Calculated properties

AgCl$_2$Li (R$\bar{3}$m, No. 166), (10$\bar{1}$0)-oriented surface, thickness t = 8.6 Å | PBE | calculated energy gap 1.94 eV
half-Heusler NiSbZn, (1 1 0)-oriented surface, thickness t = 6.2 Å | PBE | calculated energy gap 0.00 eV
CuAl2-type CrSb$_2$, (1 0 1)-oriented surface, thickness t = 6.5 Å | r2SCAN | calculated energy gap 0.00 eV [lab value: bulk CrSb2 (Pnnm): band gap 0.1 eV (single crystal, activated resistivity)]
Ca6N2SbAs (Fm-3m) | LDA | calculated energy gap 0.53 eV
Ba3Al2Si2, (010) film, about 10 Å thick, with Sr for the outermost Ba | r2SCAN | calculated energy gap 0.00 eV
Ru (Fm-3m), (311) surface, 6.9 Å film | optB88-vdW | calculated energy gap 0.00 eV [lab value: bulk Ru (phase not stated): band gap 0 eV (a metal, no gap)]
ST12 Ge, (0 0 1)-oriented surface, 7.0 Å thick hydrogen-passivated film | PBE | calculated energy gap 1.52 eV
SSb$_4$SeTe$_4$ (Pm, No. 6), freestanding sheet, 2L | PBE+D3 | calculated energy gap 0.42 eV